Simulation summary

Formula & Space group & System & Method & Remark & Result & observed \\
\hline
FeB-type TiSi & - & Ge incorporated on the Si sublattice, 1 out of 16 & GGA-PBE & - & average DOS within approximately ±0.4 eV of the Fermi level 0.425 states/eV per atom & - \\
GaP & R$\bar{3}$m & (0001) facet, 6.4 Å slab & LDA & doubtful: it includes the strain energy of another functional's geometry & E$_{surf}$ 1.24 J/m2 & GaP (F-43m): surface energy 2 J/m² (single crystal, (111) face, indentation bend fracture) \\
CdHgZnTe$_{3}$ & P1 & Sb incorporated on the Te sublattice (site 1 of 6), 1 out of 18 & GGA-PBE & doubtful: it includes the strain energy of another functional's geometry & substitution energy 1.27 eV & - \\
Mo4Se4TeS3 & Cm & - & PBE+D3(BJ) & - & a-axis length 26.09 Å; unit-cell parameter b 3.256 Å; c 5.621 Å & - \\
Hf$_{2}$ZrCN$_{2}$ & I4mm & (110) facet, 6.8 Å slab & PET-OMat-S (machine-learned potential) & - & E$_{surf}$ 1.34 J/m2 & - \\
SnSi$_{3}$ & P3m1 & - & GFN1-xTB (tight binding) & - & cell volume per atom 24.4 Å³/atom & - \\
AlB2-type CrB$_{2}$ & P6/mmm & - & RPBE & - & average DOS within approximately ±0.4 eV of the Fermi level 0.718 states/eV per atom; spin polarisation near the Fermi level 47.17 %; maximum local spin moment 1.037 μ_B & ordered moment 0.5 μB (hexagonal C32 (AlB2-type), single crystal, for Cr, neutron scattering) \\
LiPt$_{2}$Sn & P6$_{3}$/mmc & (10$\bar{1}$0) facet, 11.7 Å slab & GGA-PBE & doubtful & average DOS within approximately ±0.2 eV of the Fermi level 0.478 states/eV per atom & - \\
m-Li$_{2}$ZrO$_{3}$ & - & - & MACE-MPA-0 (machine-learned potential) & - & cell volume per atom 10.5 Å³/atom & - \\
corundum-type In$_{2}$O$_{3}$ & R$\bar{3}$c & (10$\bar{1}$1) facet, 6.9 Å slab & GGA-PBE & - & E$_{vac}$ − E$_{VBM}$ 7.85 eV & In2O3 (Ia-3): ionisation energy 8.15 eV \\
B2 MgAg & Pm$\bar{3}$m & - & PBEsol+D3 & doubtful: it includes the strain energy of another functional's geometry & enthalpy of formation -0.35 eV atom⁻¹ & formation enthalpy -0.19 eV/atom \\
Ag$_{2}$F & P$\bar{3}$m1 & (10$\bar{1}$0) facet, 7.5 Å slab & MS2 & - & average DOS within approximately ±0.2 eV of the Fermi level 0.150 states/eV per atom & - \\